| formula | symmetry | system | experimental value | functional | remark | result |
|---|---|---|---|---|---|---|
| Ga3N2As(100) | Imm2, No. 44 | 6.9 Å thick film | - | PBEsol | - | E_vac − E_CBM 3.98 eV |
| CdZnGeS4 | Imma | - | - | r²SCAN | - | harmonic mean of the directional hole effective masses 1.106 m₀ |
| Nb2TaCN2 | P3m1, No. 156 | - | - | PET-OMat-S (machine-learned potential) | - | isotropic shear modulus μ (Hill approximation) 189.8 GPa; VRH Young's modulus 471.4 GPa; elastic stiffness c11 540.4 GPa; elastic stiffness c12 169.7 GPa; elastic stiffness c13 154.5 GPa; elastic stiffness c33 717.5 GPa |
| Zn2SeTe | P3m1 | (11-20) surface, 4.1 Å film | bulk ZnSe0.5Te0.5 (alloy, F-43m): band gap 2.12 eV | WC | - | computed Eg^dir 2.810 eV |
| rock-salt ZrN | - | neutral vacant zirconium site, 54-site supercell | - | r²SCAN | - | density of electronic states g(E) within roughly 0.4 eV on either side of the Fermi level 0.271 states/eV per atom |
| Ni5PdIrCoSi8 | Pm, No. 6 | - | - | MACE-MPA-0 (machine-learned potential) | - | polycrystalline shear wave velocity 3.166 km s⁻¹; θD^el 452.0 K |
| Pb2Si2Ge3C | Fmm2, No. 42 | - | - | PBE | - | density of electronic states g(E) within roughly 0.4 eV on either side of the Fermi level 0.322 states/eV per atom |
| In3Sc4N7 | Cm, No. 8 | neutral vacant scandium site (site 3 of 4), 42-site supercell | - | PBEsol | - | computed largest spacing between adjacent energy levels near the Fermi level 1.269 eV; computed E_LUMO − E_HOMO 0.000 eV |
| ordered Sn0.1Ge0.9 | Cm, No. 8 | neutral interstitial oxygen atom, 30-site supercell | - | PBEsol | - | largest atomic shift in the host crystal 0.506 angstrom |
| Ta2Hf3S6Se4 | P3m1, No. 156 | - | - | PBE+D3(BJ) | - | density of electronic states g(E) within roughly 0.4 eV on either side of the Fermi level 0.291 states/eV per atom |
| CaGe(001) | Cmcm, No. 63 | 7.9 Å thick film | - | PBE | - | WF 3.47 eV |
| YN(001) | Fm-3m, No. 225 | 7.2 Å thick film | bulk YN (Fm-3m): band gap 1.5 eV | LDA | - | computed Eg 0.18 eV |
| MgBe2As2 | P-3m1 | - | a = 3.781 Å (Guinier powder X-ray diffraction) | r²SCAN | - | a 3.779 angstrom; c 6.418 angstrom |
| Li4Cd2SiGeO8 | C2 | - | - | PBE+D3 | doubtful | harmonic mean of the directional hole effective masses 2.754 m₀ |
| α-GeTe(11-20) | - | 10.4 Å thick film | GeTe (R3m): electron affinity 4.2 eV (2e+20 carriers per cm³, from Al-Al2O3-GeTe junction, tunnelling) | SCAN | - | E_vac − E_CBM 4.32 eV |
| Al12Hf3Sc | P4mm, No. 99 | - | - | r²SCAN | - | density of electronic states g(E) within roughly 0.4 eV on either side of the Fermi level 0.263 states/eV per atom |
| Cu2BaAs2 | I4/mmm, No. 139 | - | - | PBEsol | - | density of electronic states g(E) within roughly 0.4 eV on either side of the Fermi level 0.435 states/eV per atom |
| epsilon-MoO3 | - | isolated sheet, thickness 1 layer | - | vdW-DF2 | - | CBM effective mass 0.64 m₀ |
| ordered Na0.5Li0.5NbO3 | R3, No. 146 | - | - | PBE | - | volume per atom 11.9 A^3/atom |
| zinc-blende SiGe | F-43m | - | - | GFN1-xTB (tight binding) | - | bulk modulus B0 76 GPa |
| ordered GeS0.5Se1.5 | - | isolated sheet | - | r²SCAN | doubtful | WF 5.70 eV |
| SiC3(11-20) | R3m, No. 160 | 5.6 Å thick film | - | PBE+D3(BJ) | doubtful: it includes the strain energy of another functional's geometry | specific surface energy 1.66 J/m² |
| Heusler SnMnNi2(110) | Fm-3m, No. 225 | 8.4 Å thick film | - | PBEsol | - | WF 4.50 eV |
| ScLa | P4/mmm, No. 123 | - | - | PBEsol | - | volume per atom 28.8 A^3/atom |
| NbTaCN | R3m, No. 160 | neutral vacant niobium site, 28-atom host supercell, chemical potentials taken from the elemental phases | - | PBE | - | formation energy E_f 1.92 eV |
| antiperovskite AlLa3C | - | - | - | PBEsol | - | density of electronic states g(E) within roughly 0.4 eV on either side of the Fermi level 0.785 states/eV per atom |
| ordered Ge1.5Si1.5N4 | P-6, No. 174 | oxygen-for-nitrogen substitution (next to 3 Ge), O doping level: 6.25% | - | PBEsol | doubtful | cell spin magnetic moment 0.332 μ_B; largest single-site spin moment (m_max) 0.034 μ_B |
| LiFe2ZnAs2 | Pmma | - | - | PET-OMat-S (machine-learned potential) | without LO-TO splitting | ω_max(Γ) 383 cm⁻¹ |
| Al2GaTi3(001) | P2/m, No. 10 | 6.9 Å thick film | - | PBE | - | density of electronic states g(E) within roughly 0.2 eV on either side of the Fermi level 1.299 states/eV per atom |
| ordered Ge0.25Si0.75O2 | Cmmm, No. 65 | - | - | r²SCAN | - | computed largest spacing between adjacent energy levels near the Fermi level 4.831 eV; computed E_LUMO − E_HOMO 4.831 eV |
| ordered Hf0.5Ti0.5O2 | I-4m2, No. 119 | - | Hf0.5Ti0.5O2 (Pbcn): density 7.21 g/cm³ | r²SCAN | - | a 3.887 angstrom; c 10.04 angstrom; volumetric mass density 6.354 g/cm³; mean nearest-neighbor separation 1.983 angstrom; mean interatomic distance between titanium and its 6 nearest neighbouring atoms 1.978 angstrom |
| ordered SrHf0.5Zr0.5N2 | C2/m, No. 12 | - | - | PBEsol | - | a 11.90 angstrom; b-axis lattice constant 3.334 angstrom; c 5.775 angstrom; volumetric mass density 7.362 g/cm³; mean nearest-neighbor separation 2.335 angstrom; β angle of the conventional unit cell 99.31 deg |